Crystal	Space group	Case	measured	Theory	Remark	Result
cubic Cr8N	Fm-3m, No. 225	-	-	PBEsol	-	enthalpy of formation 0.09 eV atom⁻¹
GaAlAs2	P2/m	on the lattice of GaAlP2	-	r2SCAN	-	average nearest-neighbour interatomic distance 2.373 Å; average nearest-neighbor distance at the 4-coordinate As site 2.376 Å
tetragonal Cd2Zn2SeTe3	P-4m2, No. 115	-	-	BEEF-vdW	-	lowest ω_opt(Γ) (< 0 if imaginary) 28.71 cm-1
rhombohedral Y2SeH4	R-3m, No. 166	-	-	HSE06	-	lowest ω_opt(Γ) (< 0 if imaginary) 112.4 cm-1
orthorhombic W2IrNi	Pmm2, No. 25	-	-	PBEsol	-	electronic density of states near the Fermi level (within about 0.2 eV) 0.639 states/eV per atom; mean carrier speed at the Fermi energy 4.327 10⁵ m/s; Hill shear modulus 151.6 GPa; polycrystalline Young's modulus (Hill) 393.4 GPa; polycrystalline Poisson's ratio ν (Hill average) 0.298; longitudinal wave speed cL in a polycrystal 5.346 km/s
rhombohedral Ga2B2N3Sb	R3m, No. 160	-	-	HSE06	-	mean atomic volume 11.7 Å³/atom
triclinic Cu4Zn2Si2Se5S3	P1, No. 1	-	-	r2SCAN	-	mean atomic volume 19.9 Å³/atom
wurtzite BP	P6_3mc, No. 186	-0.8% [11-20] uniaxial strain	unstrained BP (sphalerite, F-43m): density = 2.97 g/cm³ (theoretical (X-ray) density)	r2SCAN	-	a 3.184 Å; c lattice constant 5.291 Å; mass density 3.001 g cm⁻³; average nearest-neighbour interatomic distance 1.949 Å; d_min(B–first shell) 1.949 Å; longest center-to-vertex distance in the B coordination polyhedron 1.978 Å
tetragonal CaF2	P4_2/mnm, No. 136	-	CaF2 (Fm-3m): smallest direct gap = 12.1 eV (far-UV reflectance)	PBEsol	-	calculated minimum direct band gap 6.827 eV
rhombohedral SrBi2O4	R-3m, No. 166	+1.5% [11-20] uniaxial strain	-	GW (G0W0@HSE06)	-	calculated band gap 3.50 eV
In3Ga2As4P	R3m	-	-	r2SCAN	-	calculated minimum direct band gap 0.215 eV
orthorhombic Ti4CN3	Pmmm, No. 47	at the lattice parameters of Zr4CN3	-	r2SCAN	-	electronic density of states near the Fermi level (within about 0.2 eV) 0.546 states/eV per atom
monoclinic BiSbSe2Te	P2_1/m, No. 11	-	BiSbSe2Te (alloy, R-3m): highest zone-centre phonon = 186.6 cm⁻¹ (5 K, Raman)	rVV10	without LO-TO splitting	highest-frequency Γ mode without LO–TO splitting 170 cm-1
MgCd3Pb2O8	R-3m	-	-	PET-OMat-S+D3(BJ) (machine-learned potential)	-	bulk modulus B0 119 GPa
trigonal NaCaLaBr6	P3, No. 143	(11-20) biaxial strain, ε = -1.5%	-	PBEsol	-	lowest ω_opt(Γ) (< 0 if imaginary) 43.85 cm-1; average high-frequency dielectric constant 4.323; static refractive index n(0) averaged over directions 2.079
tetragonal CdSb2	P4_32_12, No. 96	-	-	PET-OMAD-S+D3(BJ) (machine-learned potential)	-	lowest ω_opt(Γ) (< 0 if imaginary) 15.28 cm-1
Pb2AlNbO6	Fm-3m	-	-	SOGGA	-	electron effective mass 0.55 m0
rhombohedral Lu2CCl2	R-3m, No. 166	at 4.5 gigapascals	-	SevenNet-l3i5+D3(BJ) (machine-learned potential)	-	mean atomic volume 18.7 Å³/atom
monoclinic Ta2Al3	C2/m, No. 12	at the lattice parameters of V2Al3	-	r2SCAN	-	λ 0.386; electron mean free path (EMFP) at room temperature 8.273 nm
ScAgSnS3	Cmc21	-	-	TASK	-	calculated band gap 1.93 eV
rhombohedral SrSnO3	R-3c, No. 167	-	-	PBEsol	-	enthalpy of formation -2.32 eV atom⁻¹
monoclinic Rb2LiIrI5Br	Cm, No. 8	-	-	PET-OMAD-S (machine-learned potential)	-	enthalpy of formation -1.05 eV atom⁻¹
monoclinic MnCo4Pd	P2/m, No. 10	-	-	LDA	doubtful: it includes the strain energy of another functional's geometry	enthalpy of formation 0.20 eV atom⁻¹
rhombohedral BiGaSb2S6	R3m, No. 160	-	-	rVV10	-	lowest ω_opt(Γ) (< 0 if imaginary) -41.15 cm-1
triclinic Tl2SiSe3	P-1, No. 2	(001) biaxial strain, ε = -0.8%	-	PBEsol	-	strain energy 0.466 meV/atom; mean in-plane normal stress in the tension-positive convention -0.307 GPa
tetragonal Ru4GeSi	P4/mmm, No. 123	-	-	MACE-MPA-0 (machine-learned potential)	-	mean atomic volume 15.8 Å³/atom
monoclinic CuAlGaS3Br	Cm, No. 8	shear strain of +3% between the [001] and [010] directions	-	PBEsol	doubtful	average high-frequency dielectric constant 6.221; static refractive index n(0) averaged over directions 2.494
tetragonal Hf3In2Al	P4/mmm, No. 123	-	-	MACE-MPA-0 (machine-learned potential)	-	elastic stiffness constant C44 83.26 GPa; polycrystalline Poisson's ratio ν (Hill average) 0.282; longitudinal wave speed cL in a polycrystal 4.132 km/s; transverse sound velocity vt of the polycrystalline aggregate 2.277 km/s; Debye temperature from elastic wave velocities 275.2 K
Ti2V3Fe	R-3m	-	-	RPA@r2SCAN	-	enthalpy of formation -0.12 eV atom⁻¹
orthorhombic TaWZr2C4	Pmm2, No. 25	-	-	r2SCAN	-	mean atomic volume 12.2 Å³/atom
tetragonal AgBSnO4	I-4, No. 82	-	-	MS-PBEl	-	enthalpy of formation -1.36 eV atom⁻¹
cubic LiZnGe	F-43m, No. 216	-	-	r2SCAN+SOC	-	enthalpy of formation 0.12 eV atom⁻¹